WGeSi (F222, orthorhombic) | HISS | theoretical band gap 0.00 eV
ZrCdF₆ (Fm3̄m, cubic) | GGA-PBEsol | volume 18.8 Å³/atom
AlTlZnSeTe₃ (P1, triclinic) | r²SCAN | theoretical band gap 0.57 eV
Ge₆SiO₈ (F4̄3m, cubic), same cell size and shape as Sn₆SiO₈ | PBEsol+SOC | theoretical band gap 2.71 eV
Al4SnAs2Se (I-42m) | TM | volume 24.4 Å³/atom
NbSe₂ (R3̄m, rhombohedral) | optB88-vdW | lowest optical phonon at the zone centre (negative if imaginary) 140.7 cm⁻¹
In2GaAl2N5 (R3m), +1% uniaxial strain along [1-100] | GGA-PBEsol | energy relative to the unstrained cell 0.835 meV/atom | uniaxial stress, positive in tension 2.136 GPa
Au₂MgSiSe₄ (Pmn2₁, orthorhombic) | GGA-PBEsol (remark: doubtful) | mean electronic relative permittivity 9.010 | long-wavelength refractive index (mean over directions) 3.002
3R-MoS₂ (R3m, rhombohedral), [11̄00] axis strained uniaxially by +1% | r²SCAN+D3(BJ) | energy relative to the unstrained cell 1.169 meV/atom | uniaxial stress, positive in tension 2.096 GPa
ordered CsLiSe₀.₅Te₀.₅ (P4mm, tetragonal) | GGA-PBEsol | lowest optical phonon at the zone centre (negative if imaginary) 50.21 cm⁻¹ | mean electronic relative permittivity 4.763 | long-wavelength refractive index (mean over directions) 2.182 | birefringence (extraordinary less ordinary index) -0.092
ordered In₀.₇₅Al₀.₂₅P₀.₇₅Sb₀.₂₅ (R3m, rhombohedral), +1.12% [0001]/[112̄0] shear strain | r²SCAN | energy relative to the unstrained cell 0.294 meV/atom | shear stress 0.316 GPa
VO₂F (Imma, orthorhombic) | GGA-PBEsol | volume 12.4 Å³/atom
Zn₂In (R3̄m, rhombohedral) | GGA-PBEsol | density of states within about 0.2 eV of the Fermi level 0.362 states/eV per atom | mean Fermi velocity 11.60 10⁵ m/s | Drude plasma energy (mean over directions) 8.336 eV | Drude plasma energy (in the basal plane) 8.704 eV | Drude plasma energy (along c) 7.546 eV | resistivity times mean free path, ρλ (mean over directions) 9.068 10⁻¹⁶ Ω m²
InPdHf₂ (P4/mmm, tetragonal), same cell size and shape as Hf₂CuIn | GGA-PBEsol | density of states within about 0.2 eV of the Fermi level 0.756 states/eV per atom | mean Fermi velocity 3.956 10⁵ m/s | Drude plasma energy (mean over directions) 4.620 eV | Drude plasma energy (in the basal plane) 4.573 eV | Drude plasma energy (along c) 4.713 eV | resistivity times mean free path, ρλ (mean over directions) 11.70 10⁻¹⁶ Ω m²
NiScLiSi (F4̄3m, cubic) | rev-vdW-DF2 | hole mass (harmonic mean over directions) 0.417 m_e
Pb2TaO4 (I4/mmm), at 2 GPa | LDA | volume 14.4 Å³/atom
Ge₂As₂Te₅ (P3̄m1, trigonal), biaxially strained by -1.6% in the (101̄0) plane | HSE06 | theoretical smallest direct gap 0.499 eV
TaLaO₄ (Cmc2₁, orthorhombic), biaxially strained by -1.5% in the (100) plane | HSE06 | longest distance from La to its first shell of neighbours 2.909 Å | strain normal to the (100) plane 0.738 %
AuIr₃ (R3̄m, rhombohedral), biaxially strained by +1% in the (0001) plane | GGA-PBEsol | volume 14.9 Å³/atom
ordered In₀.₅Ga₀.₅S₀.₇₅Se₀.₂₅ (Cm, monoclinic) | optB88-vdW | mean electron mass 0.15 m_e
AlGaAgCuO₄ (I4̄, tetragonal) | vdW-DF | energy of formation -1.66 eV/atom
ordered Cd₁.₅Hg₀.₅MnTe₃ (P3m1, trigonal) | SCAN+rVV10 (remark: not the ground state) | theoretical band gap 0.25 eV
Sc₆As₂PSe₃ (C2/m, monoclinic), [100] axis strained uniaxially by +1.2% | r²SCAN | longest distance from P to its first shell of neighbours 2.711 Å | mean transverse strain -0.269 %
InCu₃Zr₄ (P4/mmm, tetragonal) | BEEF-vdW | energy of formation -0.11 eV/atom
Ag₂Ca₃Si (P4/mmm, tetragonal) | HSE06 | volume 24.9 Å³/atom
Li₃SbTe₄ (I4̄2m, tetragonal) | MACE-MPA-0 (machine-learned potential) (remark: without LO-TO splitting) | top optical phonon 353 cm-1
InB₆P₇ (Imm2, orthorhombic) | MACE-MPA-0 (machine-learned potential) | shear modulus (Hill average) 58.40 GPa | Young's modulus (Hill average) 150.3 GPa | Poisson's ratio (Hill average) 0.287 | Vickers hardness (empirical estimate) 8.818 GPa | longitudinal speed of sound in a polycrystal 7.383 km/s | transverse speed of sound in a polycrystal 4.038 km/s
Al₃Pd₂La (P6/mmm, hexagonal) | HSE12s | theoretical band gap 0.00 eV; vs measured: band gap = 0 eV (a metal, no gap)
ordered Ga₀.₅Al₀.₅As₀.₅Sb₀.₅ (Pmc2₁, orthorhombic) | GGA-PBEsol (remark: without LO-TO splitting) | top optical phonon 348 cm-1
ZrVGa (P4/nmm), on the lattice of ZrVSi | PET-OMAD-S (machine-learned potential) (remark: without LO-TO splitting) | top optical phonon 295 cm-1
TiSi₄C₅ (I4̄m2, tetragonal) | r²SCAN | volume 10.9 Å³/atom
SnCaCl₄ (C2/m, monoclinic) | r²SCAN+rVV10 | mean electron mass 0.87 m_e